First-principles data

Calculations on Mg2LiAlSe4 [Cm, no. 8] with DFT (r2SCAN) (remark: without LO-TO splitting) yield a highest phonon wavenumber at q = 0 (without LO–TO splitting) of 408 cm⁻¹.
With DFT (r2SCAN), we obtain for SrBiAsO<sub>6</sub> [P312, No. 149] (biaxial ε<sub>∥</sub> = +2.4%, (0001) plane) (remark: without LO-TO splitting) a highest phonon wavenumber at q = 0 (without LO–TO splitting) of 648 cm⁻¹.
When unstrained InNbO4 (P2/c) is measured, the highest zone-centre phonon is 817 cm⁻¹ (powder, Raman spectroscopy). With r2SCAN+D3(BJ), we obtain for InNbO<sub>4</sub> [Pnc2, No. 30] (biaxial ε<sub>∥</sub> = +1.2%, (001) plane) (remark: without LO-TO splitting) a highest phonon wavenumber at q = 0 (without LO–TO splitting) of 831 cm⁻¹.
Calculations on CsAgPo [P4/nmm, No. 129] ((001) biaxial strain, ε<sub>∥</sub> = +3%, ε<sub>⊥</sub> = 0) with hybrid DFT (HSE06) (remark: without LO-TO splitting) yield a highest phonon wavenumber at q = 0 (without LO–TO splitting) of 80 cm⁻¹.
With PET-OMat-S (machine-learned potential), we obtain for Ti4IrAg [P4/mmm] (remark: without LO-TO splitting) a highest phonon wavenumber at q = 0 (without LO–TO splitting) of 332 cm⁻¹.
Calculations on LaScO3 [R-3] (on the lattice of LaLuO3) with DFT (PBEsol) (remark: without LO-TO splitting) yield a highest phonon wavenumber at q = 0 (without LO–TO splitting) of 531 cm⁻¹.
Calculations on Sc<sub>4</sub>Au<sub>3</sub>In [R-3m, No. 166] (biaxial ε<sub>∥</sub> = -2%, (10-10) plane) with DFT (PBEsol) (remark: without LO-TO splitting) yield a highest phonon wavenumber at q = 0 (without LO–TO splitting) of 228 cm⁻¹.
Calculations on CdPtSn<sub>2</sub>O<sub>6</sub> [Cmmm, No. 65] (under an applied pressure of 3 GPa) with DFT (r2SCAN) (remark: without LO-TO splitting) yield a highest phonon wavenumber at q = 0 (without LO–TO splitting) of 744 cm⁻¹.
Calculations on KNaAg<sub>2</sub>Te<sub>2</sub> [P-3m1, No. 164] with MACE-MPA-0 (machine-learned potential) (remark: without LO-TO splitting) yield a highest phonon wavenumber at q = 0 (without LO–TO splitting) of 146 cm⁻¹.
Calculations on Li<sub>2</sub>MgHfSe<sub>4</sub> [P2/m, No. 10] with DFT (r2SCAN) (remark: without LO-TO splitting) yield a highest phonon wavenumber at q = 0 (without LO–TO splitting) of 304 cm⁻¹.
With DFT (PBEsol), we obtain for L12 TaRh<sub>3</sub> (-2.4% [110] uniaxial strain) (remark: without LO-TO splitting) a highest phonon wavenumber at q = 0 (without LO–TO splitting) of 255 cm⁻¹.
With PET-OMat-S+D3(BJ) (machine-learned potential), we obtain for Sn<sub>3</sub>Pt<sub>2</sub>S<sub>8</sub>Se<sub>2</sub> [P3m1, No. 156] (-1.5% [11-20] uniaxial strain) (remark: without LO-TO splitting) a highest phonon wavenumber at q = 0 (without LO–TO splitting) of 351 cm⁻¹.